* Na2MgAs2 [P4/mbm]: r2SCAN+rVV10 mean atomic volume 22.1 Å3/atom
* vanadium(II) phosphate [C2/m]: r2SCAN+U mean atomic volume 10.3 Å3/atom
* Sc3BSe6 [P1]: r2SCAN+rVV10 mean atomic volume 22.6 Å3/atom
* WFeBi2 [C2/m]: r2SCAN+rVV10 mean atomic volume 22.7 Å3/atom
* GeMo2N4 [Amm2]: r²SCAN mean atomic volume 11.4 Å3/atom
* Ag2Be2SnS5 [P21/c]: r2SCAN+rVV10 mean atomic volume 19.4 Å3/atom
* Be2Al2O5 [C2/c]: r²SCAN mean atomic volume 8.0 Å3/atom
* ZrMnNi2Ga2 [P-3m1]: r²SCAN mean atomic volume 14.8 Å3/atom
* Cu3SiTe [R-3m]: r2SCAN+rVV10 mean atomic volume 16.8 Å3/atom
* GaGePo [R-3m]: r2SCAN+rVV10 mean atomic volume 29.1 Å3/atom
* cobalt pernitride [Pa-3]: GGA-PBEsol mean atomic volume 7.6 Å3/atom
* Co2HfSnO6 [Pc]: r2SCAN+U+rVV10 mean atomic volume 11.0 Å3/atom
* BiCrGeO5 [Pbam]: r²SCAN mean atomic volume 11.7 Å3/atom
* Sc2CrMoN5 [P21/m]: r²SCAN mean atomic volume 11.6 Å3/atom
* MnTiF6 [R-3]: r2SCAN+U mean atomic volume 14.0 Å3/atom
* manganese ferrite [P3m1]: r2SCAN+U mean atomic volume 11.7 Å3/atom [experiment: MnFe2O4 (Fd-3m): volume = 10.96 Å³/atom (diffraction)]
* BaLa2Re4O12 [Pm]: HSE mean atomic volume 13.0 Å3/atom
* Li2Zn6FeGaO8(CO3)2 [Pc]: r2SCAN+U mean atomic volume 11.1 Å3/atom
* BaIn2Te4 [Cccm]: r2SCANh mean atomic volume 38.8 Å3/atom
* Bi2PoTe2 [R-3m]: r2SCAN+rVV10 mean atomic volume 35.6 Å3/atom
* CuSn2O3 [P-1]: r2SCAN+rVV10 mean atomic volume 13.3 Å3/atom
* NaFeO2 [Pna21]: HSE mean atomic volume 13.6 Å3/atom [experiment: volume = 13.60 Å³/atom (diffraction)]
* Rb2HgP [R-3m]: r2SCAN+rVV10 mean atomic volume 35.0 Å3/atom
* LiAl2SiB6O13(OH)3 [Cm]: r²SCAN mean atomic volume 6.8 Å3/atom
* Cu2ZnSnO4 [P2/c]: r2SCAN+rVV10 mean atomic volume 12.3 Å3/atom
* SnTeO4 [P21/c]: r2SCAN+rVV10 mean atomic volume 13.2 Å3/atom
* ScMoO2 [P-1]: r²SCAN mean atomic volume 12.4 Å3/atom
* MnScThO5 [Pnma]: r2SCAN+U mean atomic volume 13.2 Å3/atom
* Mg3InN3 [P63/mmc]: r²SCAN mean atomic volume 14.8 Å3/atom
* Mn2FeNi9 [P-3m1]: r²SCAN mean atomic volume 11.1 Å3/atom
* La3Ga2P [Cmmm]: r²SCAN mean atomic volume 28.8 Å3/atom
* InVTe3 [C2/c]: r2SCAN+rVV10 mean atomic volume 30.0 Å3/atom